Computed values

We ran MACE-MPA-0+D3(BJ) (machine-learned potential) on Ba2SrTi3O9 [Amm2] (-1.2% biaxial strain in the (001) plane) and found that its volume is 13 Å³ per atom. When CaBiS2F [P4/nmm] is calculated with PBEsol+D3(BJ), the volume is 21 Å³ per atom. We ran DFT (PBEsol) on Cd2NF [R-3m] (+1% uniaxial strain along [0001]) and found that its volume is 14 Å³ per atom. When Al2PAs [Pm] is calculated with PET-OMat-S+D3(BJ) (machine-learned potential), the volume is 21 Å³ per atom. When Bi3Te2Se [P3m1] (+0.5% biaxial strain in the (0001) plane) is calculated with DFT-LDA, the volume is 32 Å³ per atom. We ran PBE+U on RbAgFeO2 [Cccm, no. 66] and found that its volume is 18 Å³ per atom. When α-quartz SiO2 [P3_221, no. 154] is calculated with non-SCC DFTB (tight binding), the volume is 12 Å³ per atom. Experiment gives it a volume of 12.58 Å³/atom (diffraction). When Cd2Hg2SeSTe2 [Pmm2, no. 25] is calculated with PET-MAD-S 1.6 (machine-learned potential), the volume is 31 Å³ per atom. We ran DFT (PBE) on MgMnTe2 [P-4m2] and found that its volume is 33 Å³ per atom. We ran DFT (PBE) on NiAs-type PtSn [P6_3/mmc, no. 194] (+2% uniaxial strain along [11-20]) and found that its volume is 21 Å³ per atom. In experiments on unstrained PtSn (P63/mmc), the volume is 19.78 Å³/atom (diffraction). When VBC [P-6m2, no. 187] (+2.4% biaxial strain in the (11-20) plane) is calculated with DFT-LDA, the volume is 8 Å³ per atom. When WRuO4 [Cmmm, no. 65] is calculated with PET-MAD-S 1.6 (machine-learned potential), the volume is 11 Å³ per atom.